HSE06 gives monoclinic GeAs [C2/m] a calculated Eg^dir of 1.02 eV. Experimentally, GeAs (C2/m) has a band gap of 0.8 eV (monoclinic layered, single crystal, 77 K, scanning tunnelling spectroscopy).

r²SCAN predicts that Cd2OS [I-42d] has a cell volume per atom of 20.3 Å^3/atom.

a learned potential, on a structure that it relaxed and DFT didn't gives rock salt scandium monophosphide [Fm-3m] (partner: Ag(001)) a MLIP work of adhesion Wad with Ag(001) (MLIP-relaxed structure, no DFT relaxation) of 1.40 J/m2, a wetting ratio with Ag(001) from a machine-learned potential (structure relaxed with that potential, not with DFT) of 0.53 and a MLIP interfacial energy with Ag(001) (MLIP-relaxed geometry, no DFT relaxation) of 0.92 J/m2.

derived from HSE06, and from the study of self-trapping (r2SCAN+rVV10, with the carrier's self-interaction removed), with any spin-orbit correction predicts that LiZnAsO4 [I-4] has a calculated energy gap, corrected for any spin-orbit coupling, minus the depth of the self-trapped hole (STH) state measured from the VBM of 3.22 eV.

HSE06 gives spinel Y2CdSe4 a calculated Eg^dir of 1.49 eV, a calculated band gap including spin-orbit coupling of 1.34 eV, a D_calc of 4.98 g/cm^3 and an E_compound − E_competing phases of 5 meV per atom.

HSE06 gives Sm2GeO2(BO3)2 [C2/c] (remark: 4f levels left out) a calculated band-gap energy of 6.07 eV.

HSE06 predicts that the lithium magnesium cadmium arsenide Li2MgCdAs2 [P-4m2] has a ΔEf of -0.71 eV/atom.

r²SCAN predicts that a (201)-oriented surface of intermetallic Ti3Al5 [P4/mmm] has a vacuum work function of 4.43 eV.

r2SCAN+rVV10 predicts that GaPSe2S2 [P222] has a ΔEf of -0.38 eV/atom.

HSE06 gives the samarium gallium sulfide Sm3GaS6 [Pnnm] (remark: 4f levels left out) a calculated band-gap energy of 1.58 eV.

r2SCAN+rVV10 predicts that the yttrium gallium nitride Y3GaN [Pm-3m] has a calculated band-gap energy of 0.00 eV.

r²SCAN gives the strontium copper oxide Sr4Cu2O7 [P21/c] an electron polaron level below the CBM of 0.39 eV, a stabilization energy due to electron self-trapping of 0.13 eV and an electron self-trapping energy at a metal or metalloid site of 0.13 eV.

r²SCAN gives intermetallic Pu5Ru2Pt [I4/mcm] a net magnetization of 3.39 μB/atom.

r²SCAN predicts that the (01-12) surface of ZnPdF6 [R-3] has an ionization energy of 9.49 eV.

r²SCAN gives Pm15SbSe8O48 [P1] a r2SCAN high-frequency relative permittivity of 3.96.

r²SCAN gives a neutral Al vacancy defect (Vac_Al) in scandium aluminum selenide Sc2AlSe [Cmcm] (Al-rich) a formation energy E_f of 2.05 eV.

r²SCAN predicts that a (001)-oriented surface of zirconium niobium boride ZrNbB2 [Amm2] (remark: on the Nb side of (001), next to Nb) has a r2SCAN dissociative adsorption energy of H2 (adjacent fragments) of -1.75 eV.

r²SCAN predicts that a (10-1)-oriented surface of yttrium aluminum rhodium oxide Y16Al15RhO48 [P-1] has a surface formation energy of 1.68 J/m2.

G0W0 with the Bethe-Salpeter equation (from r2SCAN) predicts that the zirconium tin oxide ZrSnO4 [Cmmm] has a calculated G0W0+BSE optical gap of 4.16 eV, a lowest G₀W₀-BSE excitation energy at Q = 0 of 4.16 eV and a calculated exciton binding energy Eb accounted for in the optical band gap of 0.28 eV.

r²SCAN gives the lutetium tantalum technetium oxide Lu12Ta3TcO28 [C2] a rigidity modulus of 89 GPa and an elastic modulus (E) of 226 GPa.

r2SCAN+rVV10 gives the (41-50) surface of Li3Ag3Sn [P63/m] a vacuum work function of 3.41 eV.

r²SCAN predicts that a (310)-oriented surface of nickel gallium oxide Ni2GaO4 [Fd-3m] has a vacuum work function of 5.61 eV.

r²SCAN predicts that the erbium manganese silicide ErMnSi [Pnma] has a cell volume per atom of 18.5 Å^3/atom.

r²SCAN predicts that a (331)-oriented surface of intermetallic Co2FeGa [Fm-3m] has a surface formation energy of 2.45 J/m2.

HSE06 predicts that Mg3MoO6 [R3] has a calculated band-gap energy of 3.86 eV.

r2SCAN+U gives the praseodymium chromium fluoride PrCrF6 [Fm-3m] a ΔEf of -3.65 eV/atom.

the study of doping limits (r2SCAN, against HSE06's band edges) predicts that yavapaiite-type BaGe(PO4)2 [C2/m] has an EC − EF at the n-type doping limit of 1.79 eV.

r2SCAN+rVV10 gives ScAsS [Pnma] a D_calc of 4.67 g/cm^3, a cohesive energy (E_coh) of 5.01 eV/atom and a D(EF) of 0.008 per eV per atom.

r²SCAN gives the calcium ruthenium germanide CaRu2Ge2 [I4/mmm] a rigidity modulus of 56 GPa and an elastic modulus (E) of 144 GPa.

r2SCAN+rVV10 gives Ba4GeP4 [P-43n] a bulk modulus B0 of 45 GPa.

r²SCAN gives a (110)-oriented surface of intermetallic SrBi3 [Pm-3m] (remark: perhaps lowered by a distortion) a surface formation energy of 0.43 J/m2.

r²SCAN gives intermetallic VFe [Pm-3m] a bulk modulus B0 of 112 GPa. In experiments on VFe (Pm-3m), the bulk modulus is 176 GPa (ultrasonic pulse-echo).